DFT results

Task: estimate the PW91 result for La4Mn3RuSi4 (space group Pmm2).
Answer: net magnetization 0.5 μB/atom

Task: estimate the DFT (PBE) result for Mo₃Fe₃SnGe (space group Pm, No. 6).
Answer: heat of formation 0.1 eV per atom

Q: What does MACE-MPA-0 (machine-learned potential) give for GeSi₂C₃ (space group P3m1, No. 156)?
A: The heat of formation is 0.0 eV per atom.

Task: estimate the AM05 result for ScAuSi (space group P6̄m2, No. 187).
Answer: volume per atom 17 A^3/atom
Experiment gives it a volume of 17.42 Å³/atom (diffraction).

Task: estimate the PET-OMat-S (machine-learned potential) result for La₂FeAlO₆ (space group P4/mmm, No. 123).
Answer: modulus of rigidity (Hill average) 108.5 GPa, E_VRH 262.6 GPa, elastic stiffness c11 302.0 GPa, elastic stiffness c12 68.51 GPa, elastic stiffness c13 85.14 GPa and elastic stiffness c33 274.5 GPa

Q: What does DFT (PBEsol) give for α-GeTe?
A: The volume per atom is 27 A^3/atom.
Experiment gives GeTe (Fm-3m) a volume of 26.81 Å³/atom (diffraction).

Task: estimate the DFT (PBE) result for ScVC₂ (space group R3̄m, No. 166) (biaxially strained by +2.4% in the (101̄0) plane, cell otherwise fixed).
Answer: average nearest-neighbor distance 2.164 angstrom, shortest V–neighbor distance in the first coordination shell 2.117 angstrom and longest V–neighbour distance in the first coordination sphere 2.149 angstrom

Q: What does DFT-LDA give for Al₆P₅As (space group P3m1, No. 156) (biaxially strained by +2% in the (0001) plane, cell otherwise fixed)?
A: The strain energy is 10.45 meV/atom and the average in-plane stress (σxx + σyy)/2 (tensile > 0) is 3.941 GPa.

Task: estimate the PBE+D3(BJ) result for MoReS₃Te (space group P3m1, No. 156) (P = 1.5 GPa).
Answer: volume per atom 18 A^3/atom

Task: estimate the r2SCAN meta-GGA result for Sc₂GaN₃ (space group C2/m, No. 12) (remark: doubtful: it includes the strain energy of another functional's geometry).
Answer: ΔE vs. Immm order -0.431 meV/atom

Task: estimate the GFN1-xTB (tight binding) result for SiGe (space group P63/mmc).
Answer: volume per atom 19 A^3/atom

Task: estimate the DFT (PBEsol) result for Ta₂O₅ (space group I4/mmm, No. 139).
Answer: density 5.551 g/cm^3, average nearest-neighbor distance 1.909 angstrom, a-axis length 5.251 angstrom, lattice parameter c 9.588 angstrom and shortest interatomic distance involving Ta 1.887 angstrom
As measured, Ta2O5 (phase not stated) has a density of 8.2 g/cm³ (given as specific gravity).